Simulation summary

Sc2RuNi (space group P4/mmm) by r2SCAN -> V/N 16 Å³/atom
silver orthophosphate (Ag3PO4) (space group R3c) by MVS -> theoretical energy band gap 1.1 eV
Rb2Ca2SbBi (space group P4mm) by PBEsol+D3(BJ) -> ΔEf -0.8 eV/atom
Mg6TeS5 (space group P31m) by r2SCAN -> highest Γ-point phonon frequency of the simulation cell 359.7 1/cm, E_mix (ref. MgTe and MgS, both P63mc) 19.46 meV atom⁻¹
Ti3Si5C8 (space group P3m1) by r2SCAN -> electron effective mass m* 0.51 m₀
FeCo2Ga (space group Fm-3m) by HSE06 -> ΔEf -0.3 eV/atom; vs experiment: formation enthalpy = -103.2 kJ/mol (powder, 298 K, high-temperature direct synthesis calorimetry)
In3Ga4PAs6 (space group Cm) by PBEsol -> ΔEf -0.3 eV/atom
Fr2MoOCl5 (space group I4mm) by HISS -> θD from the mean sound velocity 112.2 K
BaSrSi4 (space group C2221) by r2SCAN -> mean interatomic distance between strontium and its 8 nearest neighbouring atoms 3.323 Å
NaNCO (space group R3m) by r2SCAN -> V/N 14 Å³/atom; vs experiment: volume = 13.93 Å³/atom (diffraction)
AlBN2 (space group Cm), -0.75% biaxial strain in the (001) plane by LDA -> V/N 9 Å³/atom
AuPS2 (space group Pm), +1% biaxial strain in the (100) plane by rev-vdW-DF2 -> elastic strain energy 1.521 meV atom⁻¹, ⟨σ∥⟩ (tension positive) 1.095 GPa
Sc2TaNbO8 (space group P-1) by SevenNet-0+D3(BJ) (machine-learned potential) -> modulus of rigidity (Hill average) 81.83 GPa, isotropic Young's modulus in the Voigt–Reuss–Hill (VRH) scheme 215.5 GPa, highest Γ-point phonon frequency of the simulation cell 804.4 1/cm, ν_VRH 0.317, speed of sound (longitudinal, polycrystalline) 7.359 km s⁻¹, polycrystalline transverse sound velocity 3.809 km s⁻¹
LaNi4Zn2 (space group I4/mmm) by r2SCAN+rVV10 -> ΔEf -0.2 eV/atom
BeZn4SeTe4 (space group Imm2), +1.5% biaxial strain in the (001) plane, other dimensions held by PBEsol -> theoretical energy band gap 1.3 eV
MgCdZn2Te3S (space group Cm) by PBEsol -> B0 48 GPa
WPtCuZn (space group F-43m) by LDA -> theoretical energy band gap 0.0 eV
IrCoNi2Si2 (space group P4mm), on the lattice of IrPdNi2Si2 by HSE06 (remark: without LO-TO splitting) -> highest Γ-point phonon frequency 452 1/cm
defect chalcopyrite zinc aluminum telluride by r2SCAN -> crystal density 4.811 g/cc, average distance from each atom to its closest neighbor 2.641 Å, unit cell dimension a 6.043 Å, lattice constant c 11.90 Å, avg. NN distance at the Zn site (4 neighbors) 2.666 Å; vs experiment: density = 4.91 g/cm³ (chalcopyrite type, experimental density), a = 5.904, c = 12.05 Å (defect chalcopyrite, 298 K, structure uncertain)
Cs2NaLuCl6 double perovskite by PET-MAD-S 1.6+D3(BJ) (machine-learned potential) -> V/N 29 Å³/atom
Pb3Ge5 (space group Amm2) by r2SCAN -> V/N 30 Å³/atom
beta-tin(II) telluride, +2% biaxial strain in the (111) plane, other dimensions held by PBEsol+SOC (remark: doubtful: so small a gap may close between the k-points) -> theoretical energy band gap 0.0 eV; vs experiment: unstrained SnTe (NaCl type, Fm-3m): band gap = 0.18 eV (300 K)
NbVB2 (space group Amm2) by HSE06 (remark: without LO-TO splitting) -> highest Γ-point phonon frequency 724 1/cm
MgLu2Zn (space group P4/mmm), on the lattice of MgLa2Zn by LDA -> average DOS within approximately ±0.2 eV of the Fermi level 0.973 states/eV per atom, mean Fermi speed 2.914 10⁵ m/s
Rb3CdH5 (space group I4/mcm) by PBEsol -> θD from the mean sound velocity 212.6 K
In3GaSe3S (space group Cm), at 6 GPa by PBEsol+D3(BJ) -> V/N 23 Å³/atom
AlB2-type titanium diboride (space group P6/mmm), +2.4% biaxial strain in the (10-10) plane, other dimensions held by HSEsol -> theoretical energy band gap 0.0 eV; vs experiment: unstrained TiB2 (P6/mmm): band gap = 0 eV (a metal, no gap)
Sr2CaInC (space group P4/mmm) by HSE12s -> theoretical energy band gap 0.0 eV
V2Pd5Pt (space group I4/mmm) by SevenNet-l3i5 (machine-learned potential) (remark: not the ground state; without LO-TO splitting) -> highest Γ-point phonon frequency 240 1/cm
WMoRu4Ag2 (space group Amm2) by r2SCAN -> V/N 15 Å³/atom
MnCoTe (space group F-43m), -3% uniaxial strain along [111] by TPSS -> net magnetization 1.3 μB/atom
GeSi2 (space group I41/amd), +2.4% biaxial strain in the (001) plane by Tersoff (force field) -> elastic strain energy 10.75 meV atom⁻¹, ⟨σ∥⟩ (tension positive) 3.368 GPa